We ran PET-MAD-S 1.6 (machine-learned potential) on Zn2Sn2As3Sb (C2) (-0.8% biaxial strain in the (001) plane) and found that its volume per atom is 26.5 Å³/atom.

We ran SCAN0 on trigonal InB₂N₃ (#156) and found that its calculated band gap is 2.04 eV.

When tetragonal MgLa₃Y₂ (#123) is calculated with SevenNet-0 (machine-learned potential), the min. optical phonon freq. at Γ (imag. as negative) is 25.13 cm⁻¹.

When monoclinic GaBr₂I (#12) is calculated with rVV10, the calculated minimum direct energy gap is 2.188 eV.

We ran LDA on orthorhombic Ti₄LiCu (#65) and found that its electronic DOS in a window of about ±0.2 eV centered on the Fermi energy is 0.764 states/eV per atom.

When MgYZn4 (P6/mmm) is calculated with HISS, the min. optical phonon freq. at Γ (imag. as negative) is 82.90 cm⁻¹.

We ran PET-OMat-S (machine-learned potential) on HgCu2Bi (Pmmn) and found that its min. optical phonon freq. at Γ (imag. as negative) is 13.32 cm⁻¹.

When rhombohedral LiGaSSe (#160) is calculated with HISS, the calculated minimum direct energy gap is 1.146 eV.

When tetragonal Cs₂AuCl (#123) is calculated with HSE06, the volume per atom is 39.2 Å³/atom.

When HfGaSi (Imma) is calculated with r2SCAN+SOC, the volume per atom is 16.0 Å³/atom.

We ran HSE06 on D1a WNi₄ (-1.2% uniaxial strain along [110]) and found that its volume per atom is 11.3 Å³/atom. In the lab, unstrained WNi4 (I4/m) shows a volume of 11.67 Å³/atom (diffraction).

We ran HISS+SOC on orthorhombic ordered Ga₀.₅Al₀.₅BAs₂ (#38) and found that its calculated band gap is 1.50 eV.

We ran r2SCAN on Ga5AlP4As2 (P3m1) (-2% uniaxial strain along [11-20]) and found that its calculated band gap is 0.52 eV.

We ran r2SCAN+D3(BJ) on trigonal ordered Mg₀.₂₅Zn₀.₇₅Se₀.₅Te₀.₅ (#156) (-3.6% biaxial strain in the (0001) plane, other dimensions held) and found that its calculated minimum direct energy gap is 1.342 eV.

We ran r2SCAN+rVV10 on trigonal MgTlO₆I (#149) (at 4 GPa) and found that its volume per atom is 11.7 Å³/atom.

When trigonal Si₆GeSn₅ (#156) is calculated with r2SCAN, the unit-cell edge length a is 4.181 angstrom, the cell length c is 20.75 angstrom, the density ρ is 4.411 g/cm3 and the average distance from each atom to its closest neighbor is 2.485 angstrom.